Computed values

rev-vdW-DF2 run on rhombohedral BiYO3 in R3c finished: mass per unit volume = 7.34 g/cm³, energy relative to the most stable decomposition products = 33 meV atom⁻¹
DFT-r2SCAN run on ZnV2C MAX phase finished: mass per unit volume = 6.31 g/cm³, energy relative to the most stable decomposition products = 6 meV atom⁻¹, cohesive energy = 5.04 eV/atom, N(E_F) = 0.42 per eV per atom
r2SCAN+rVV10 run on ZrAsS in Immm finished: thermal-conductivity-weighted median phonon mean free path at 300 K from r2SCAN BTE calculations = 46.8 nm, four-phonon contribution to the total scattering rate of heat-carrying phonons at 300 K (BTE, r2SCAN) = 5.8 %
DFT-r2SCAN run on SrY2O4 in Pnma finished: lattice thermal conductivity along the a axis at 300 K from the Boltzmann transport equation with r2SCAN = 3.11 W m⁻¹ K⁻¹, κ_L along b at 300 K (r2SCAN, phonon BTE) = 7.19 W m⁻¹ K⁻¹, lattice thermal conductivity along [001] at 300 K obtained by solving the BTE with r2SCAN force constants = 2.93 W m⁻¹ K⁻¹, thermal-conductivity-weighted median phonon mean free path at 300 K from r2SCAN BTE calculations = 19.0 nm, mean κ_lat at 300 K with no phonon–isotope scattering (r2SCAN phonon BTE) = 4.42 W m⁻¹ K⁻¹, four-phonon contribution to the total scattering rate of heat-carrying phonons at 300 K (BTE, r2SCAN) = 10.8 % [experimental value: thermal conductivity = 7.6 W/(m K) (polycrystal, 99% dense, 300 K, laser flash with DSC heat capacity)]
DFT-r2SCAN run on orthorhombic GaCdAsS in Pca21 finished: heat of formation = -0.61 eV/atom
DFT-r2SCAN run on orthorhombic GaOF in Pmn21 finished: atomic volume = 10.5 Å^3/atom
r2SCAN+U run on monoclinic NiNa4Sb2O8 in P21/c finished: heat of formation = -1.62 eV/atom
r2SCAN+rVV10 run on Ti2Si2O7 in C2/m finished: mass per unit volume = 3.63 g/cm³, energy relative to the most stable decomposition products = 45 meV atom⁻¹, cohesive energy = 6.68 eV/atom